Calculations on monoclinic V8NiPd2Pt (C2/m, #12) with PBEsol yield a calculated band gap of 0.00 eV.

With TM, we obtain for cubic Ti2WNi (Fm-3m, #225) (+1.5% uniaxial deformation along [001]) an atomic volume of 14.5 Å^3/atom.

With LDA, we obtain for hexagonal lithium iodate (external pressure of 5 GPa) a calculated minimum direct band gap of 2.745 eV.

With optB88-vdW, we obtain for cinnabar mercury(II) telluride ((11-20) in-plane biaxial strain of +2%) an atomic volume of 33.0 Å^3/atom. In experiments on unstrained HgTe (F-43m), the volume is 33.50 Å³/atom (diffraction).

Calculations on orthorhombic In4SnPb3 (C222, #21) with PBEsol yield an atomic volume of 27.6 Å^3/atom.

With LDA, we obtain for rhombohedral Hf3Ge3N8 (R-3m, #166) (remark: doubtful: it includes the strain energy of another functional's geometry) an E_form of -1.15 eV per atom.

With r²SCAN, we obtain for tetragonal Ti4NiPd (P4/mmm, #123) a frequency of the lowest Γ-point optical mode (negative values denote imaginary frequencies) of 110.2 cm^-1.

Calculations on trigonal ZrVNb2N4 (P3m1, #156) with PBEsol yield an atomic volume of 10.2 Å^3/atom.

With HSE06, we obtain for TaNiRhZn (I-4m2) an electronic DOS in a window of about ±0.2 eV centered on the Fermi energy of 0.092 states/eV per atom.

With PBEsol, we obtain for monoclinic Au2AgPdIn2 (C2, #5) (remark: doubtful: the cells may differ in a second way, such as a distortion that only some of them made, so their differences needn't come from the stated change) an E_form of -0.20 eV per atom.

With LDA, we obtain for orthorhombic La2In3AgS8 (Imm2, #44) (remark: doubtful: it includes the strain energy of another functional's geometry) a ΔH_mix relative to La5AgS8 (F-43m) and In5AgS8 (F-43m) of 65.57 meV per atom.

With PBEsol, we obtain for HfZrMoIr (P4mm) an electronic DOS in a window of about ±0.2 eV centered on the Fermi energy of 0.837 states/eV per atom, a mean carrier speed at the Fermi energy of 3.261 10⁵ m/s, an elastic stiffness constant C11 of 216.2 GPa, an elastic stiffness constant C12 of 220.6 GPa, an elastic stiffness constant C13 of 141.4 GPa and an elastic stiffness constant C33 of 303.3 GPa.

Calculations on tetragonal Ga2AlP2As (I-4m2, #119) with PBEsol on HSE06 bands + spin-orbit coupling yield an isotropic average of the electron mobility at T = 300 K of 315.8 cm² V⁻¹ s⁻¹, a μ_e in the basal plane at 300 K of 284.1 cm² V⁻¹ s⁻¹, a c-axis component of the electron mobility tensor at 300 K of 379.1 cm² V⁻¹ s⁻¹, an electron mobility (strain-plane average, 300 K) of 284.1 cm² V⁻¹ s⁻¹, an out-of-plane electron mobility at 300 K under in-plane strain of 379.1 cm² V⁻¹ s⁻¹ and a direction-averaged hole drift mobility at 300 K of 294.6 cm² V⁻¹ s⁻¹.

With rVV10, we obtain for rhombohedral TiPdPtTe3Se3 (R3, #146) (remark: doubtful: the cell and its end members may not have kept one structure) a ΔH_mix relative to Ti2PdTe3Se3 (R3) and PdPt2Te3Se3 (R3) of 46.96 meV per atom.

Calculations on cubic MgTl2ZnF6 (Fm-3m, #225) with HISS+SOC yield a calculated band gap of 5.36 eV.

With PET-MAD-S 1.6 (machine-learned potential), we obtain for cubic BaWF6 (Fm-3m, #225) (remark: without LO-TO splitting) a maximum zone-center phonon frequency (no LO-TO splitting) of 647 cm^-1.

With HSE06, we obtain for monoclinic Si6CSn3Ge2 (C2, #5) a ΔH_mix relative to Si6CGe5 (C2) and Si6CSn5 (C2) of 54.65 meV per atom.

With PBEsol+D3, we obtain for tetragonal LiCa2AsO (P4/mmm, #123) an elastic stiffness constant C33 of 124.2 GPa, an elastic stiffness constant C44 of 55.98 GPa, a polycrystalline Poisson's ratio ν (Hill average) of 0.177, a longitudinal sound speed in the polycrystalline material of 6.552 km/s, a transverse elastic wave velocity in the polycrystal of 4.104 km/s and a Debye temperature from elastic constants of 520.8 K.

Calculations on Sr2GaNbO6 (I4/m) with PBEsol (remark: doubtful: the cell is unstable against strain in DFT) yield an elastic stiffness constant C44 of 35.54 GPa, a polycrystalline Poisson's ratio ν (Hill average) of 0.341, a longitudinal sound speed in the polycrystalline material of 6.531 km/s, a transverse elastic wave velocity in the polycrystal of 3.205 km/s and a Debye temperature from elastic constants of 465.8 K.

With PBEsol, we obtain for cubic Mg3ZnN (Pm-3m, #221) an E_form of -0.34 eV per atom.

Calculations on trigonal ZrVI6 (P-31m, #162) with r2SCAN+D3(BJ) (remark: not the ground state) yield a hole conductivity effective mass (directional harmonic mean) of 1.465 m₀ and a highest spin magnetic moment among all atomic sites of 2.647 μB.

Calculations on chalcopyrite magnesium germanium diarsenide with HSE06 yield an atomic volume of 24.6 Å^3/atom.

Calculations on trigonal Cs2LiIrBr6 (P-3m1, #164) with r²SCAN (remark: doubtful) yield a hole conductivity effective mass (directional harmonic mean) of 2.364 m₀.

Calculations on YScSn (P4/nmm) with PBEsol yield an elastic stiffness constant C33 of 160.2 GPa, an elastic stiffness constant C44 of 37.15 GPa, a Drude ħω_p (rms average over x, y and z) of 2.266 eV, a Drude plasma frequency for light polarized in the basal plane of 2.318 eV, a Drude plasma energy ħω_p along the c axis of 2.156 eV and a ρ_0λ averaged over transport directions of 23.67 10⁻¹⁶ Ω m².